First-principles data

Pd4Se3S5 (R3), biaxial ε_∥ = +1.6%, (0001) plane; PW91; density of states within about 0.4 eV of the Fermi level: 0.581 states/eV per atom
CdZn2O3 (Imm2), lattice fixed to that of MgZn2O3; DFT (PBE); calculated smallest direct gap: 0.173 eV
W4Mo3N7 (P-6m2); DFT (PBEsol); density of states within about 0.4 eV of the Fermi level: 0.535 states/eV per atom
LiRuIn2 (Fm-3m); DFT (PBE); volume: 18 Å³ per atom [experiment: volume = 16.69 Å³/atom (diffraction)]
NaSr2SiI (P4mm), +2.25% shear, axes [100] and [001]; DFT (PBEsol) (remark: without LO-TO splitting); top optical phonon: 278 cm⁻¹
Ti2WMoTe8 (P-6m2); optB88-vdW; density of states within about 0.4 eV of the Fermi level: 0.408 states/eV per atom
Cu4In (P-6m2); DFT (PBEsol); density of states within about 0.2 eV of the Fermi level: 0.283 states/eV per atom
ScInGa2O6 (R3), R3 order with 25% unlike pairs; GLLB-SC; calculated band gap: 5.2 eV